- BSb (P4_2/mnm), +2.4% shear deformation between [110] and [001]: SOGGA11-X calculated band gap 2.8 eV
- AlIn7As2Sb6 (Pm), using the Ga7AlAs2Sb6 cell parameters: GGA-PBEsol (remark: doubtful: the cells may differ in a second way, such as a distortion that only some of them made, so their differences needn't come from the stated change) calculated band gap 0.0 eV
- K2BaMnV2O8 (P-3m1), +2% biaxial strain in the (11-20) plane: HSE12 calculated band gap 4.5 eV
- YBO2Se (Cmc2_1), uniaxial strain ε = -1.2% along [010]: HSE06 hybrid DFT calculated band gap 3.3 eV [experiment: unstrained YBO2Se (Cmc21): band gap = 3.45 eV (optical)]